Simulation summary

When NbC (Fm-3m) is measured, the zone-centre TO phonon is 17 THz, or 567 cm⁻¹ (zone-centre optical mode, TO and LO not distinguished). With hybrid DFT (HSE06), we obtain for rock-salt NbC (Fm-3m, no. 225) a TO phonon at Γ of 547 cm⁻¹.

In the lab, PbTe (Fm-3m) shows a smallest direct gap of 0.32 eV (rocksalt, 300 K). With vdW-DF2, we obtain for rock-salt PbTe (Fm-3m) a calculated least direct gap of 0.96 eV.

In the lab, Mg (P63/mmc) shows a = 3.21, c = 5.21 Å (hcp, 298 K). With hybrid DFT (HSE06), we obtain for hcp Mg a lattice constant a of 3.213 Å and a lattice constant c of 5.113 Å.

Calculations on MoF₅ (C2/m, no. 12) with DFT (r2SCAN) yield a calculated least direct gap of 0.79 eV.

Calculations on NiTa2O6 (P42/mnm) with PBE0 yield a Debye temperature of 505 K.

Calculations on Ag₂WO₄ (Pnn2, no. 34) with PBE+D3 (remark: the highest of several in any direction) yield a LO phonon at Γ of 862 cm⁻¹.

Calculations on V2GeC (P63/mmc) with HSE06+D3 yield an isotropic shear modulus of 138 GPa, an isotropic Young's modulus of 347 GPa, an isotropic Poisson's ratio of 0.260, an elastic constant C11 of 362 GPa, an elastic constant C12 of 158 GPa and an elastic constant C13 of 186 GPa.

Calculations on orthorhombic SiS₂ with HSEsol yield a calculated least direct gap of 4.30 eV.

With OFR2, we obtain for alpha-Ti₃AlC₂ an elastic constant C33 of 313 GPa, an elastic constant C44 of 127 GPa and an elastic constant C66 of 147 GPa.

Experiment gives CuInS2 (I-42d) a band gap of 1.55 eV (bulk). Calculations on chalcopyrite CuInS₂ with B3LYP yield a calculated least direct gap of 1.41 eV.

With revPBE+D3, we obtain for MgNi₃C (Pm-3m, no. 221) a volume of 11 Å³ per atom.

Experiment gives BiTaO4 (Pnna) a = 5.638, b = 11.773, c = 4.961 Å (diffraction, on the paper's own axes). With DFT (r2SCAN), we obtain for alpha-BiTaO₄ a lattice constant a of 5.658 Å, a lattice constant b of 11.807 Å and a lattice constant c of 4.985 Å.